First-principles data

r2SCAN meta-GGA predicts that rhombohedral In2BAlAs4 [R3m] (remark: without LO-TO splitting) has a highest-frequency Γ mode without LO–TO splitting of 627 cm⁻¹. rev-vdW-DF2 gives tetragonal AgTi [P4/mmm] an average volume per atom of 16.8 A^3/atom. In experiments on it, the volume is 17.17 Å³/atom (diffraction). DFT-LDA predicts that tetragonal AlInLi2Se4 [I-4] has a formation energy from the elements of -0.96 eV per atom. r2SCAN meta-GGA predicts that RhPt2Zn [I-4m2] has a bulk resistivity at room temperature of 63.1 μΩ-cm. DFT-LDA predicts that trigonal GeSi7 [P3m1] (-1% (10-10) biaxial strain) has an average volume per atom of 19.7 A^3/atom. DFT-LDA gives RbKAuBi [P21/m] a calculated band-gap energy of 0.80 eV. DFT (PBEsol) predicts that YPdAs [P-6m2] has a formation energy from the elements of -1.19 eV per atom. HSE06+D3(BJ) predicts that trigonal VZrBr6 [P-31m] has an average volume per atom of 28.8 A^3/atom. OFR2 gives Zr2FeZn3 [R-3m] (remark: doubtful: it includes the strain energy of another functional's geometry) a formation energy from the elements of -0.25 eV per atom. HSE06 hybrid DFT gives rhombohedral Cs3PS3 [R3m] a calculated band-gap energy of 3.31 eV. PET-OMat-S (machine-learned potential) gives tetragonal Na3KTe2 [P-4m2] an average volume per atom of 36.4 A^3/atom. DFT (PBEsol) gives CaCdBi [I4/mmm] (remark: without LO-TO splitting) a highest-frequency Γ mode without LO–TO splitting of 179 cm⁻¹.